K₃ScCl₆ [R3̄], uniaxial strain ∥ [0001]: +0.8%; HSE06 (remark: without LO-TO splitting); highest-frequency Γ mode without LO–TO splitting 281 1/cm
fluorite-type LaH₂ [Fm3̄m]; r2SCAN+D4; mean atomic volume 14.9 Å3/atom [experiment: volume = 15.17 Å³/atom (diffraction)]
K₄Na₂AsBi [P6̄m2]; r2SCAN; mean atomic volume 35.9 Å3/atom
cubic AlN [F4̄3m], uniaxial strain ∥ [110]: -2%; MEAM (force field); mean atomic volume 10.3 Å3/atom [experiment: unstrained AlN (P63mc): volume = 10.43 Å³/atom (diffraction)]
NbPtSi₂ [P4/nmm]; HSE12s; calculated E_gap 0.00 eV
Ni8Sn [I4/mmm]; r2SCAN (remark: without LO-TO splitting); highest-frequency Γ mode without LO–TO splitting 276 1/cm
HfSeTe [P3m1], at 3 GPa; rVV10 (remark: without LO-TO splitting); highest-frequency Γ mode without LO–TO splitting 213 1/cm
SrAg₃Al₂ [P6/mmm]; r2SCAN+SOC (remark: doubtful); mean density of states in a window of roughly ±0.4 eV centred on E_F 0.411 states/eV per atom
LiTiZnGa [Pmmm]; r2SCAN+D3(BJ)-ATM; mean atomic volume 14.8 Å3/atom
ordered GaP₀.₂As₀.₈ [I4̄m2]; PBEsol; formation energy from the elements -0.33 eV per atom
Sr₃SiCl₂ [Immm]; HSE06; calculated E_gap 0.62 eV
MgCN2 [P63/mmc]; MACE-MPA-0 (machine-learned potential); mean atomic volume 11.5 Å3/atom
SbGaAlAs₃ [C222₁]; MACE-MPA-0 (machine-learned potential) (remark: doubtful: it relaxed to a cell whose proportions differ from the given one's by over 8%); formation energy from the elements -0.13 eV per atom
Zn3CdO4 [Pm-3m]; vdW-DF3-opt2; bulk modulus K 164 GPa
InGa₄P₃As₂ [I4̄m2]; PBEsol; polycrystalline shear wave velocity 2.998 km/s; Debye temperature from elastic constants 353.6 K
Au₇Rh [Fm3̄m], lattice fixed to that of Ir₇Rh; r2SCAN; bulk resistivity at room temperature 4.0 uOhm cm